DFT results

Task: estimate the DFT-r2SCAN result for aluminum on the zinc site (site 1 of 4) in ZnMgSe2 (Cm) (1-in-8 replacement).
Answer: unit cell dimension a 27.70 Å, unit-cell parameter b 4.172 Å, c lattice constant 7.096 Å, mean distance between the dopant and its 4 nearest neighbours 2.453 Å and relative change in volume per atom 0.979 %

Q: What does DFT-PBEsol give for selenium on the carbon site (site 2 of 2) in Lu4B3C4 (P2/m) (1-in-16 replacement)?
A: The unit cell dimension a is 3.369 Å, the unit-cell parameter b is 3.466 Å, the c lattice constant is 11.87 Å, the mean separation between the doped site and its nearest neighbour (NN) is 2.007 Å and the relative change in volume per atom is 2.645 %.

Task: estimate the DFT-r2SCAN result for zirconium on the titanium site in TiAg2Cs2S4 (P4_2/mcm) (1-in-4 replacement).
Answer: unit cell dimension a 6.084 Å, c lattice constant 13.85 Å, mean distance between the dopant and its 4 nearest neighbours 2.422 Å and relative change in volume per atom 1.216 %

Task: estimate the DFT-r2SCAN result for strontium on the yttrium site in Al6Y (P4/nbm) (1-in-4 replacement).
Answer: unit cell dimension a 5.893 Å, c lattice constant 7.925 Å, mean distance between the dopant and its 12 nearest neighbours 3.230 Å and relative change in volume per atom 1.936 %

Task: estimate the r2SCAN+rVV10 result for MnTe2S6 (C2/m).
Answer: unit cell dimension a 11.76 Å, unit-cell parameter b 3.620 Å, c lattice constant 10.65 Å, ρ_calc 4.038 g/cc, average nearest-neighbor distance ⟨d_NN⟩ 2.434 Å and β angle of the conventional unit cell 114.3 deg

Task: estimate the DFT-PBEsol result for Se substituting for S in UPd2S4 (C2/c) (1 in 16).
Answer: unit cell dimension a 9.455 Å, unit-cell parameter b 11.83 Å, c lattice constant 6.719 Å, mean distance between the dopant and its 2 nearest neighbours 2.436 Å and relative change in volume per atom 0.116 %

Q: What does DFT-r2SCAN give for ReLi5N4 (Pmmn)?
A: The unit cell dimension a is 6.605 Å, the unit-cell parameter b is 6.674 Å and the c lattice constant is 4.863 Å.
As measured, it has a = 6.726, b = 6.632, c = 4.896 Å (293 K, powder X-ray diffraction, on the paper's own axes).

Task: estimate the DFT-r2SCAN result for niobium on the germanium site in LiNbO3-type zinc metagermanate (1-in-8 replacement).
Answer: unit cell dimension a 5.046 Å, c lattice constant 13.25 Å, mean distance between the dopant and its 6 nearest neighbours 2.027 Å and relative change in volume per atom 2.767 %